crystal  symmetry  case  experiment  theory  result
ordered Sr₀.₅Ca₀.₅O₂  C2  -  -  HSE06, on the structure from r²SCAN, of the electrons alone, at long wavelengths  birefringence in HSE06 0.145; refractive index in HSE06 1.714
ZnCdSi₂As₄  I-4  -  -  r²SCAN+rVV10  calculated least direct gap 1.35 eV
diiron silicide (Fe₂Si)  P-3m1  -  Fe2Si (phase not stated): formation enthalpy = -77.9 kJ/mol, or -0.269 eV/atom  DFT-r2SCAN  formation energy -0.21 eV/atom
NaCl-type lithium hydride  -  -  highest zone-centre phonon = 590.4 cm⁻¹ (zone-centre TO phonon)  DFT-r2SCAN  highest zone-centre line's slope with pressure 27.60 cm⁻¹ per GPa; highest zone-centre line's Grüneisen parameter 1.65; least Grüneisen parameter of a zone-centre line above 50 cm⁻¹ 1.65; bulk modulus under hydrostatic pressure 36 GPa; highest vibration at Γ, without the longitudinal shift 606 cm⁻¹
scandium nickel germanide (Sc₄NiGe₈)  Pmm2  -  -  DFT-PBEsol  net magnetic moment 0.00 μB/atom
ZnCu₂GeTeS₃  Cm  -  -  DFT-r2SCAN  net magnetic moment 0.00 μB/atom
hafnium platinum nitride (Hf₃PtN)  Pnma  (210) slab  -  DFT-r2SCAN  surface energy 2.31 J/m2
alpha-gallium germanium telluride  -  -  density = 5.3 g/cm³ (rhombohedral, directly measured, below X-ray density)  r²SCAN+D4  density 5.37 g/cm³; energy above competing phases -3 meV/atom
hexagonal yttrium indium oxide  P6₃cm  gap: own, wavelength: 2000, height: 400  -  r²SCAN, with independent particles  highest principal refractive index at 2000 nm 2.04
ζ-Ta4C3  R-3m  no spin  -  DFT-r2SCAN  density 14.69 g/cm³; cohesive energy 8.48 eV/atom; states at Fermi level 0.199 per eV per atom
lanthanum scandium silicide (LaScSi₃)  Cmcm  -  -  DFT-r2SCAN  phonon-limited resistivity at 300 K 38.5 μΩ cm
Hf₇B₆CN₂  Cmmm  -  -  Boltzmann equation in r²SCAN  mean width of the phonons, as a share of their frequency, in r2SCAN at 300 K 0.5 %
ferroelectric LiNbO3  R3c  -  -  r²SCAN with the gap of HSE06, with independent particles  film's extinction coefficient k at 532 nm 0.00; film's refractive index n at 532 nm 2.25
lithium strontium niobium oxide (Li₂Sr₂Nb₃O₁₀)  I4/mmm  -  -  r²SCAN+rVV10  least plasma energy over polarisations 0.22 eV; ratio of the second-greatest to the greatest of the three principal plasma energies 1; share of sunlight that a flat surface absorbs 71 %; transmittance of daylight through a film 10 nm thick 98 %; plasmonic quality −ε1/ε2 at 633 nm 0.00; reflectance at 633 nm 6 %
kotulskite (palladium monotelluride)  P6₃/mmc  (10-11) slab  -  r²SCAN+rVV10  work function 4.86 eV
alpha-lithium oxide  -  -  refractive index = 1.644 (antifluorite (C1), at 589 nm)  HSE06, of the electrons alone, at long wavelengths  birefringence 0.000; refractive index 1.640